Simulation summary

* scandium oxychloride (Pmmn): HSE06 calculated bandgap 5.99 eV
* wurtzite-stannite CZTS: HSE06 calculated bandgap 1.22 eV
* nadorite (PbSbO₂Cl): HSE06 calculated bandgap 2.80 eV
* CsUO₃Cl (C2/m): r²SCAN calculated bandgap 2.11 eV
* titanium pyroarsenate (C2), start: HSE06: GW (G0W0@HSE06) calculated bandgap 5.83 eV
* SrGeP₂S₆ (P2₁): r2SCAN+rVV10 calculated bandgap 2.64 eV
* Ga2Te5 (I4/m): HSE06 calculated bandgap 1.51 eV; vs lab value: Ga2Te5 (I4/m): smallest direct gap = 1.36 eV (film, optical absorption corrected for scattering)
* BeGeF₆ (R3̄): r²SCAN calculated bandgap 7.06 eV